DFT results

compound	space group	case	functional	remark	atomic volume [Å^3/atom]	measured
Hf2Sn	I4/mmm, No. 139	-	HSE06	-	21.8	-
LuInS2	R3m	-	PET-OMAD-S (machine-learned potential)	-	23.1	-
Zr2SSeTe2	Imm2, No. 44	-	PBEsol	-	27.9	-
Mg3Zn2Se5	I-4m2, No. 119	-	PET-MAD-S 1.6 (machine-learned potential)	-	24.8	-
ZrNbV4	F-43m, No. 216	-	WC	-	15.4	-
IrIn6	P4/mmm, No. 123	(001) in-plane biaxial strain of -2%	r²SCAN+D3(BJ)	-	23.2	-
Sn2Si3	R3m, No. 160	-	PET-OMat-S (machine-learned potential)	-	26.3	-
TiGeO4	Pmma, No. 51	(2+2) SL	r2SCAN	-	11.0	-
NiPdAg2O4	P2/m, No. 10	(001) in-plane biaxial strain of -1%	r2SCAN	-	12.4	-
TiWCN	Amm2, No. 38	-	SevenNet-0 (machine-learned potential)	-	10.4	-
CaHg2Cd2S5	Imm2	-	HSE06	-	26.7	-
BeCdHgS3	Cm, No. 8	-	PBEsol	-	21.2	-
Na2LiRhH6	P-3m1, No. 164	(0001) in-plane biaxial strain of -0.8%	HSE06	-	11.4	-
Mo4Ag	P-1, No. 2	-	PET-OMAD-S (machine-learned potential)	-	15.6	-
GeSn6C	P3m1, No. 156	(0001) in-plane biaxial strain of +1.2%	r2SCAN	-	29.2	-
Nb3CrC4	Pm-3m, No. 221	-	PBEsol	-	10.6	-
Fe2PtPd	P4/mmm, No. 123	-	EAM (force field)	-	13.0	-
CsRhTe2	R-3m, No. 166	-	PET-OMat-S (machine-learned potential)	-	31.6	-
ScZn2	Cmmm, No. 65	-	PBEsol	-	16.7	-
HgPb3S3Se	Pmmm, No. 47	-	r2SCAN	-	25.9	-
K2GaCoO4	Pm, No. 6	-	r2SCAN	-	17.3	-
BeZnPb2N4	I-4, No. 82	-	PET-MAD-S 1.6+D3(BJ) (machine-learned potential)	-	13.1	-
CaLaPdAu	Amm2, No. 38	-	MACE-MPA-0 (machine-learned potential)	-	25.9	-
rutile IrO2	-	uniaxial strain ε = +2% along [100]	r²SCAN+SOC	-	10.7	unstrained IrO2 (P42/mnm): volume 10.68 Å³/atom (diffraction)
Zn2YSi2	P4/mmm	-	r²SCAN-L	-	17.4	-
SrBiPO6	P312, No. 149	-	PBEsol	-	13.4	-
Zr3Rh	Pm-3n, No. 223	-	HSE06	-	19.8	-
MgZnS2	I-42d, No. 122	-	PBEsol	-	20.8	-
TiMoSb	I4mm	-	vdW-DF3-opt2	-	17.3	-
Nb2VS3	R32, No. 155	-	PET-OMAD-S (machine-learned potential)	-	14.5	-
rhombohedral LaFeO3	-	-	vdW-DF-cx	doubtful	11.3	LaFeO3 (Pnma): volume 12.14 Å³/atom (275 K, diffraction)
HfAg	Pmma, No. 51	-	PBEsol	-	18.7	-